Calculated properties

At the r2SCAN meta-GGA level, RbK4AuSb2 in R-3m, rhombohedral shows a wavenumber of the lowest-lying optical phonon at the Brillouin zone centre (negative if imaginary) of 37.80 1/cm, an average electronic part of the relative permittivity of 5.973 and a long-wavelength index of refraction (isotropic average) of 2.444.
At the MACE-MPA-0 (machine-learned potential) level, Sr3Sc2O5Te in P4/mmm shows a G$_{VRH}$ of 44.98 GPa, a VRH-averaged elastic modulus E of 114.3 GPa, an elastic tensor component C$_{11}$ of 157.3 GPa, an elastic tensor component C$_{12}$ of 89.01 GPa, an elastic tensor component C$_{13}$ of 42.54 GPa and an elastic tensor component C$_{33}$ of 113.1 GPa.
According to DFT (PBEsol), tetragonal indium gallium nitride In$_{2}$Ga$_{5}$N$_{7}$ in #119 has a S-wave velocity of the polycrystalline material of 3.631 km/s and an elastic Debye temperature θ$_{D}$ of 520.0 K.
At the DFT (PBEsol) level, Ca2SiTe4 in I-42m shows a wavenumber of the lowest-lying optical phonon at the Brillouin zone centre (negative if imaginary) of 20.71 1/cm, an average electronic part of the relative permittivity of 5.703 and a long-wavelength index of refraction (isotropic average) of 2.388.
According to r2SCAN meta-GGA, monoclinic ordered Zr$_{0.5}$Ti$_{0.5}$O$_{2}$ in #5 (+3% (001) biaxial strain) has a volume of 13.3 Å^3/atom.
According to r2SCAN meta-GGA, orthorhombic intermetallic Ti$_{3}$Mn in #71 (at a pressure of 1.5 GPa) has a longest Ti–X distance (X = first-shell neighbor) of 3.037 Å and a ΔV/V$_{0}$ of -1.018 %.
According to PET-OMat-S (machine-learned potential), monoclinic ordered Ga$_{0.4}$Al$_{0.6}$As in #8 has a volume of 23.6 Å^3/atom.
According to r2SCAN meta-GGA, orthorhombic lithium lead telluride Li$_{2}$PbTe$_{3}$ in #44 has an enthalpy of formation of -0.61 eV/atom.
At the DFT (PBEsol) level, orthorhombic intermetallic La$_{2}$Au$_{3}$Ga in #25 shows a B$_{0}$ of 84 GPa.
According to HSE12s+SOC, tetragonal intermetallic AgIr$_{7}$ in #123 (-1% (110) biaxial strain) has a DOS within ~0.2 eV of E$_{F}$ of 0.665 states/eV per atom, a ΔE vs. the undeformed cell of 4.756 meV/atom and an average of the two in-plane principal stresses (tension taken as positive) of -5.519 GPa.
At the rev-vdW-DF2 level, rhombohedral gallium(II) sulfide in #166 shows a volume of 21.8 Å^3/atom. When GaS (P63/mmc) is measured, the volume is 21.57 Å³/atom (diffraction).
According to SevenNet-0 (machine-learned potential), InAlN2 in R3m has a volume of 13.3 Å^3/atom.